r2SCAN predicts that AlAs6Ga2In3 [Pm] has a lattice parameter a of 7.212 Å, a lattice parameter b of 4.164 Å and a c-axis length of 10.22 Å.
r2SCAN+D3(BJ) gives USb2O6 [C2/m] a lattice parameter a of 13.57 Å, a lattice parameter b of 3.978 Å, a c-axis length of 5.090 Å, a density ρ of 7.194 g/cm³, an avg. NN distance r_NN of 1.935 Å and a lattice angle β of the conventional cell of 104.0 deg. In experiments on it, a = 13.49, b = 4.003, c = 5.142 Å (crystal structure determination, on the paper's own axes).
r2SCAN+rVV10 gives a Sc(W) center (next to 6 Se) in MoSe3Te5W3 [P3m1] (sublattice concentration 1/9) a lattice parameter a of 3.494 Å, a c-axis length of 27.33 Å, a mean distance between the dopant and its 6 nearest neighbours of 2.694 Å and a relative change in mean atomic volume of 1.710 %.
r2SCAN gives a Li(Ir) center in A15 IrV3 (sublattice concentration 1/8) a lattice parameter a of 4.753 Å, a mean distance between the dopant and its 12 nearest neighbours of 2.670 Å and a relative change in mean atomic volume of -0.195 %.
r2SCAN predicts that a Lu(Hf) center in Ba3Hf2O7 [I4/mmm] (sublattice concentration 1/4) has a lattice parameter a of 4.201 Å, a c-axis length of 21.78 Å, a mean distance between the dopant and its 6 nearest neighbours of 2.163 Å and a relative change in mean atomic volume of 1.981 %.
PBEsol gives chromium disilicide [Fddd] a lattice parameter a of 4.365 Å, a lattice parameter b of 7.614 Å, a c-axis length of 8.411 Å, a density ρ of 5.140 g/cm³, an avg. NN distance r_NN of 2.451 Å and an average distance d_avg from Si to the 10 nearest atoms of 2.499 Å. As measured, CrSi2 (P6222) has a density of 5 g/cm³ (300 K).
r2SCAN gives a Zn(In) center in Hf2InNb2 [I4/mmm] (sublattice concentration 1/5) a lattice parameter a of 3.416 Å, a c-axis length of 17.14 Å, a mean distance between the dopant and its 14 nearest neighbours of 3.189 Å and a relative change in mean atomic volume of -1.350 %.
r2SCAN gives GaLa2Rh3Si4 [P-4m2] a lattice parameter a of 4.220 Å and a c-axis length of 10.05 Å.
r2SCAN predicts that LaNiO4Sr [I4mm] has a lattice parameter a of 3.820 Å, a c-axis length of 12.39 Å, a density ρ of 6.418 g/cm³, an avg. NN distance r_NN of 2.095 Å and a shortest interatomic distance d_min of 1.913 Å.
r2SCAN predicts that an As(O) center (site 1 of 3) in ditantalum pentoxide [Pmmn] (with 2.5% arsenic) has a lattice parameter a of 3.828 Å, a lattice parameter b of 13.28 Å, a c-axis length of 3.876 Å, a mean distance between the dopant and its 2 nearest neighbours of 2.394 Å and a relative change in mean atomic volume of 1.853 %.
PBEsol predicts that PrScPt2Ge2 [C2/m] has a lattice parameter a of 7.535 Å, a lattice parameter b of 4.339 Å, a c-axis length of 6.880 Å, a density ρ of 10.65 g/cm³, an avg. NN distance r_NN of 2.680 Å and an average distance d_avg from Pr to the 14 nearest atoms of 3.244 Å.
r2SCAN gives Al11Cu [C2/m] a lattice parameter a of 14.40 Å, a lattice parameter b of 2.797 Å, a c-axis length of 9.254 Å, a density ρ of 3.212 g/cm³, an avg. NN distance r_NN of 2.741 Å and a lattice angle β of the conventional cell of 91.30 deg.